With MACE-MPA-0 (machine-learned potential), we obtain for Fe3PtMn2 (Cmmm) (same cell size and shape as Fe3PtPd2) a lowest optical phonon at the zone centre (negative if imaginary) of 102.5 cm⁻¹.
With HSE06, we obtain for Na2Ag2TiSe4 (C222) (remark: doubtful: it includes the strain energy of another functional's geometry) a formation energy of -0.90 eV/atom.
With vdW-DF2, we obtain for Mg2Pt4Ag2B (I4/mmm) a volume of 17.0 Å³/atom.
With LDA, we obtain for Ba2SrAu (P4/mmm) a density of states within about 0.2 eV of the Fermi level of 0.854 states/eV per atom, a mean Fermi velocity of 3.417 10⁵ m/s, a Drude plasma energy (mean over directions) of 3.064 eV, a Drude plasma energy (in the basal plane) of 3.257 eV, a Drude plasma energy (along c) of 2.636 eV and a resistivity times mean free path, ρλ (mean over directions) of 22.82 10⁻¹⁶ Ω m².
With PBEsol, we obtain for Mg9InSn2 (P4/mmm) a bulk modulus of 45 GPa.
Calculations on Sn3Ge3Si2 (P3m1) with r2SCAN+SOC yield a formation energy of 0.10 eV/atom.
Calculations on KBrCl2 (R-3m) with WC yield a hole mass (harmonic mean over directions) of 1.702 m_e.
Calculations on CdMg3S2Te2 (Pm) (-1.5% biaxial strain in the (001) plane) with r2SCAN yield a lattice constant a of 7.354 Å, a lattice constant b of 4.250 Å, a lattice constant c of 7.554 Å, a density of 3.753 g/cm³, a mean distance to the nearest neighbour of 2.536 Å and a shortest distance from Te to its first shell of neighbours of 2.710 Å.
Calculations on P (Amm2) (biaxially strained by -2% in the (001) plane) with rev-vdW-DF2 yield a volume of 20.4 Å³/atom. Experiment gives unstrained P (Cmce) a volume of 19.03 Å³/atom (293 K, diffraction).
With optB86b-vdW, we obtain for Sc3InN4 (Pm-3m) (external pressure of 2.5 GPa) a calculated smallest direct gap of 0.703 eV.
With optB86b-vdW, we obtain for TaW2MoP4 (P3m1) a density of states within about 0.2 eV of the Fermi level of 0.444 states/eV per atom.
With PET-OMAD-S (machine-learned potential), we obtain for anti-K2NiF4-type Ca4P2O a shear modulus (Hill average) of 45.80 GPa, a Young's modulus (Hill average) of 110.9 GPa, an elastic constant C11 of 140.4 GPa, an elastic constant C12 of 25.65 GPa, an elastic constant C13 of 29.88 GPa and an elastic constant C33 of 123.6 GPa.
With PBEsol, we obtain for HgGa2S2Se2 (C2) (external pressure of 3 GPa) a lowest optical phonon at the zone centre (negative if imaginary) of 49.09 cm⁻¹.
With WC, we obtain for Na2AgInSe2 (P-6m2) a calculated band gap of 0.00 eV.
Calculations on InGaAl2Sb4 (Cm) with HSE06 yield a bulk modulus of 52 GPa.
Calculations on MgYIr2Ga2 (P-3m1) with revTPSS yield a formation energy of -0.65 eV/atom.